We ran DFT (r2SCAN) on Na₂RuP in P4/nmm and found that its magnetization M is 0.0 Bohr magnetons per atom.

When MgMn₅As₄ in Ima2 is calculated with DFT (r2SCAN), the atomic volume is 21 Å³ per atom.

We ran DFT (r2SCAN) on CsUSbO₆ in Imma and found that its magnetization M is 0.0 Bohr magnetons per atom.

We ran r2SCAN+rVV10 on orthorhombic palladium diselenide and found that its formation energy per atom is -0.3 eV/atom.

When GaAlTe2 in Cm is calculated with hybrid DFT (HSE06), the calculated direct band gap is 1.80 eV.

When Tl₂HgSnTe₄ in C222 is calculated with r2SCAN+rVV10, the magnetization M is 0.0 Bohr magnetons per atom.

We ran DFT (r2SCAN) on PbSb2O6-type nickel antimonate and found that its calculated density is 6.46 g/cc, its decomposition energy (negative if stable) is 105 meV atom⁻¹ and its cohesive energy E_c is 4.39 eV/atom.

When FeSbO4 in P21/c is calculated with r2SCAN+U, the degree of spin polarisation of a current flowing in the best direction is 0.0 %, the maximum altermagnetic splitting ΔE_max is 0.00 eV, the mean altermagnetic band splitting is 0.000 eV and the energy gain of the most stable altermagnetic configuration over the lowest non-altermagnetic one is -3.8 meV per magnetic atom.

When Cu₂TiAl in I4/mmm is calculated with DFT (r2SCAN), the atomic volume is 13 Å³ per atom. Experimentally, Cu2TiAl (Fm-3m) has a volume of 13.66 Å³/atom (diffraction).

When BaBi₂O₂F₄ in I4/mmm is calculated with hybrid DFT (HSE06), the calculated energy band gap is 4.1 eV.

We ran DFT (r2SCAN) on CsPdF₆ in R3̄ and found that its atomic volume is 17 Å³ per atom.

We ran DFT (r2SCAN) on iron selenide in P4/nmm and found that its formation energy per atom is -0.4 eV/atom. In the lab, it shows a formation enthalpy of -75.3 kJ/mol (298 K).